PBEsol predicts that Al4As3Sb [Cm] (+4.5% biaxial strain in the (010) plane, other dimensions held) has a theoretical bandgap energy of 0.4 eV.
PBEsol predicts that NaTiNI [R3m, #160] has a magnetic moment per atom of 0.2 μB/atom.
PBE predicts that Sc3YIn2Ga3Sb9 [P31m, #157] has a N(E) within ~0.4 eV of E_F of 0.540 states/eV per atom.
GFN1-xTB (tight binding) predicts that body-centered cubic Nb has a polycrystalline P-wave velocity of 4.254 km s⁻¹, an aggregate shear-wave velocity V_S of 2.048 km s⁻¹ and a Debye temperature Θ_D from the average sound velocity of 256.6 K. Experimentally, it has a longitudinal speed of sound of 5068 m/s (293 K), a transverse speed of sound of 2.039 km/s (bcc, polycrystal, textured, <110> along BD) and a Debye temperature of 275 K (compiled low-temperature limit).
HSE06 predicts that a sheet of PI3 has an electron affinity of 3.9 eV.
PBEsol gives Ga4P3N [P-43m] (remark: doubtful) a N(E) within ~0.2 eV of E_F of 0.027 states/eV per atom.
PBE predicts that L10 PdFe has a volumetric mass density of 9.740 g cm⁻³, a mean nearest-neighbour distance of 2.687 Å, an a of 2.709 Å, a unit-cell parameter c of 3.770 Å and an average Pd-site bond length (12 nearest neighbors) of 2.695 Å. Experiment gives it a = 2.73, c = 3.73 Å (L1_0, small primitive tetragonal cell).
PBE gives ordered Hf0.5Ti0.5O2 [P-42_1m, #113] (remark: doubtful) an electron effective mass m* of 3.47 m_0.
PET-OMat-S (machine-learned potential) gives CoPd2Ni3 [Amm2, #38] ((001) biaxial strain, ε = -3.6%) an E(ε) − E(0) of 23.64 meV per atom and an average in-plane normal stress (+ tensile, − compressive) of -9.250 GPa.
GFN1-xTB (tight binding) gives NbW3S8 [P-6m2, #187] ((0001) biaxial strain, ε = +2.4%) (remark: doubtful: the average over energy may be far from the value at the Fermi level itself, and can even change the other way) a N(E) within ~0.4 eV of E_F of 0.262 states/eV per atom.
SevenNet-l3i5 (machine-learned potential) gives Co3Pt2Ni3 [P-4m2, #115] a lowest zone-center optical phonon frequency (negative if imaginary) of 91.62 cm^-1.
PW91 predicts that a two-dimensional (2D) nanosheet of ordered InTe0.25S0.75 (remark: doubtful) has an electron affinity of 3.9 eV.
PBE+SOC gives ordered TiSi0.5Ge0.5 [C2/m, #12] ((001) in-plane biaxial strain of +2.4%, no out-of-plane cell relaxation) a N(E) within ~0.2 eV of E_F of 0.588 states/eV per atom.
rigid-ion Morse (force field) predicts that cubic perovskite BaSnO3 (input space group Pmmm, No. 47) has a Voigt–Reuss–Hill shear modulus of 92.23 GPa, an isotropic Young's modulus in the Voigt–Reuss–Hill (VRH) scheme of 230.7 GPa, an elastic tensor component C11 of 267.3 GPa, an elastic tensor component C12 of 97.52 GPa, an elastic tensor component C44 of 97.49 GPa and an E − E(Pm-3m) of 0.00 meV per atom. Measurements on it find a shear modulus of 99.9 GPa (polycrystal, 95% dense, ultrasonic pulse-echo) and a Young's modulus of 244 GPa (cubic, ceramic).
MACE-MPA-0 (machine-learned potential) predicts that yellow-phase CsPbI3 has an E_form of -1.2 eV atom⁻¹. In the lab, CsPbI3 (Pnma) shows a formation enthalpy of -538.9 kJ/mol (solution calorimetry in DMSO).
PBE gives Ni3S2 [R32, #155] ((11-20) biaxial strain, ε = +1.2%) a N(E) within ~0.2 eV of E_F of 0.439 states/eV per atom, an E(ε) − E(0) of 2.195 meV per atom and an average in-plane normal stress (+ tensile, − compressive) of 2.275 GPa.
r2SCAN predicts that NbV3O8 [Cm, #8] (AFM, alternating (010) planes) has a N(E) within ~0.4 eV of E_F of 0.233 states/eV per atom, a largest on-site spin moment of 1.207 μB and an energy relative to the solution obtained from ferromagnetic initial spins of 1.45 meV per V atom.
PET-OMat-S+D3(BJ) (machine-learned potential) gives Ba4HfO6 [R-3c, #167] ((0001) biaxial strain, ε = -0.5%) an E(ε) − E(0) of 0.464 meV per atom and an average in-plane normal stress (+ tensile, − compressive) of -0.813 GPa.
PBEsol gives ZrCrN2 [P-6m2, #187] a lowest zone-center optical phonon frequency (negative if imaginary) of 200.3 cm^-1.
CHGNet 0.3.0 (machine-learned potential) gives Ba4AlFeNb2O12 [Amm2, #38] (ε_[010] = +3%, uniaxial) (remark: doubtful) a cell volume per atom of 14 Å3/atom.
PBEsol gives ordered InP0.5As0.5 [Pmm2, #25] (remark: doubtful: the gap is so narrow that the bands may be crossed or inverted) a theoretical minimum direct energy gap of 0.050 eV.
r2SCAN gives LaYAl2O6 [P4/mmm, #123] a cell volume per atom of 10 Å3/atom.
PBE+D3(BJ) gives ordered Al0.5Ga0.5N [P4/mmm, #123] (ε_[110] = -0.5%, uniaxial) a lowest zone-center optical phonon frequency (negative if imaginary) of 222.8 cm^-1 and an average electronic part of the relative permittivity of 6.482. Experimentally, Al0.5Ga0.5N (alloy, P63mc) has an electronic permittivity of 4.4 (film, in the basal plane, infrared ellipsometry).
PBEsol predicts that AuPdSn2 [P-31m, #162] has an a of 7.206 Å, a unit-cell parameter c of 5.587 Å, a volumetric mass density of 10.72 g cm⁻³, a mean nearest-neighbour distance of 2.770 Å, a minimum distance from Au to its nearest neighbors of 2.768 Å and a maximum first-shell bond length around gold of 2.794 Å.
PET-OMat-S (machine-learned potential) predicts that HfCrTaN3 [P3m1, #156] has a lowest zone-center optical phonon frequency (negative if imaginary) of 87.01 cm^-1.
PBE0@PBE gives TlReS4 [I4_1/amd, #141] a theoretical minimum direct energy gap of 2.528 eV.
PBE gives CuGaO2 [P6_3/mmc, #194] (lattice fixed to that of CuInO2) (remark: doubtful) a N(E) within ~0.2 eV of E_F of 0.061 states/eV per atom.
r²SCAN+D3(BJ) predicts that a sheet of Bi2Te3 has a theoretical minimum direct energy gap of 1.494 eV.
PBEsol predicts that Ge3N4 [P31c, #159] (ε_[0001] = +1.2%, uniaxial) (remark: doubtful) has a hole effective mass m_h* harmonically averaged over directions of 1.409 m_0.
HSEsol predicts that PbTiO3 [R3m, #160] has a theoretical minimum direct energy gap of 3.417 eV.
PW91 gives a two-dimensional (2D) nanosheet of ordered TiCl1.5Br1.5 a largest on-site spin moment of 0.793 μB.
r2SCAN predicts that CsZnF3 [Pm-3m] has an electron effective mass m* of 0.42 m_0.